Calculated properties

EuBe3O4 (P-62c, #190) by HSE → calculated energy gap 2.46 eV
Ag3TaTe3Se (Pmn21, #31) by r²SCAN → calculated energy gap 0.83 eV
dolomite-type MgSn(BO3)2, (11-26) surface by r²SCAN → surface energy σ 1.27 J/m2
Mn2AuInTe2O12 (P-1, #2) by r²SCAN+U → elastic shear modulus 37 GPa, E-modulus 96 GPa
Ta2NiRhBe2 (Cmcm, #63), (110) surface, non-spin-polarized by r²SCAN → E_vac − EF 4.19 eV
BaCoGa6 (P4/mmm, #123), (110) surface, non-spin-polarized by GGA-PBEsol → surface energy σ 0.98 J/m2
Ta2Ru4SnGe (I41/amd, #141), (102) surface by r²SCAN → surface energy σ 1.60 J/m2
Mg25SnSe27 (I4mm, #107), Li interstitial by r²SCAN+rVV10 → V(host + one Li atom) − V(host) 2.7 Å^3, change in total magnetic moment of the cell on adding one Li atom 0.88 μ_B
Co5Al3 (Cmmm, #65), (110) surface by r²SCAN → surface energy σ 2.55 J/m2
wurtzite BP, gap: HSE06, wavelength: 589, thickness: 500 by r²SCAN → calculated Kane parameter Ep for the transition across the lowest direct bandgap 0.89 eV
Sr2MgTaO5F (Cm, #8), (010) surface by r²SCAN → surface energy σ 1.29 J/m2
θ-CuAl2 by r²SCAN → incompressibility 115 GPa; vs experiment: bulk modulus = 117 GPa (powder, equation of state fit)
DyIn3O6 (Pcca, #54) by r²SCAN → ΔHf -2.34 eV/atom
NaLi17Cu9Sn9 (P3m1, #156) by r²SCAN+rVV10, with faces that a learned potential relaxed and DFT didn't → formation energy of a 5 nm nanoparticle from MLIP-relaxed slabs (no DFT relaxation) -0.220 eV/atom
Ge15As8Te3Br (Pm-3n, #223) by r²SCAN+rVV10 → calculated energy gap 0.00 eV
Sr3SbAs (Pnma, #62) by HSE → calculated energy gap 1.47 eV